RbTb2Ag3Te5 (Cmcm): calculated and measured properties

Volume
- calculated, r2SCAN+rVV10: 30.16 Å³/atom
- measured: 30.29 Å³/atom (293 K, diffraction)